Calculated properties

* YHg$_3$Br$_6$ in C2/m: r2SCAN+rVV10 volume per atom 31.6 Å³/atom
* RbBePS$_4$ in I-4: r2SCAN+rVV10 crystallographic density D$_x$ 2.53 g/cm3, decomposition energy (negative if stable) -1 meV per atom, energy of cohesion 3.88 eV per atom
* Sc6UO12 in R-3: DFT (r2SCAN) volume per atom 11.9 Å³/atom
* LuRuB2 in Pnma: DFT (r2SCAN) formation energy per atom -0.71 eV per atom
* Rb$_2$K$_7$Cl$_9$ in Amm2: r2SCAN+rVV10 volume per atom 34.8 Å³/atom
* rhombohedral GaV$_4$S$_8$: DFT-PBE volume per atom 17.5 Å³/atom [measured: volume = 17.23 Å³/atom (diffraction)]
* V3As4O15 in Cm: r2SCAN+U formation energy per atom -1.77 eV per atom
* LiBF4 in Cmcm: hybrid DFT (HSE06) volume per atom 10.7 Å³/atom [measured: LiBF4 (P3121): volume = 12.67 Å³/atom (200 K, diffraction)]